Calculated properties

- ZrOsSi (space group Pnma): r²SCAN theoretical band gap 0.00 eV; vs observed: band gap = 0 eV (a metal, no gap)
- GaAl₂P₃ (space group Cc): r2SCANh static k value 9.8
- Li₂CdGeTe₄ (space group I-42m): r²SCAN shear modulus 12 GPa, Young's modulus 31 GPa
- Ti5AlSb2 (space group I4/mcm), (321) surface: r²SCAN work function Φ 4.12 eV
- Li₄Fe₂Si₃O₁₀ (space group C2/c): derived from displacements and Berry phases for the dielectric response (r2SCAN+U) average polar-mode frequency ⟨ω⟩ 171 cm^-1
- MoSi2-type Hf₂Cu: r²SCAN bulk modulus K 127 GPa
- Ag2GaBO4 (space group Pc): r2SCAN+rVV10 density 6.70 g/cm³, E_compound − E_competing phases 82 meV per atom, atomisation energy per atom 4.89 eV atom⁻¹
- TaMnPd₆ (space group P4/mmm): r2SCAN, from the optical spectrum conduction-electron plasma energy 3.63 eV